Within GGA-PBE, trigonal In3B3P5As [P3m1] (+1% uniaxial strain along [0001]) is found to have a lattice constant a of 3.686 Å, a lattice constant c of 19.33 Å, a density of 4.428 g/cm³, a mean distance to the nearest neighbour of 2.201 Å, a shortest distance from P to its first shell of neighbours of 1.968 Å and a longest distance from P to its first shell of neighbours of 2.512 Å. Within GGA-PBE, orthorhombic Ca2InN [Cmcm] is found to have a density of states within about 0.2 eV of the Fermi level of 0.304 states/eV per atom. hexagonal tungsten disulphide (WS2) [P63/mmc] (at 1 GPa) was studied in GFN1-xTB (tight binding), where its volume equals 17 Å³/atom. In the lab, WS2 (P63/mmc) at ambient pressure shows a volume of 17.68 Å³/atom (diffraction). An ultrathin sheet of GaSbSeTe2 was studied in HSE06@PBE, where its computed smallest direct gap equals 1.126 eV.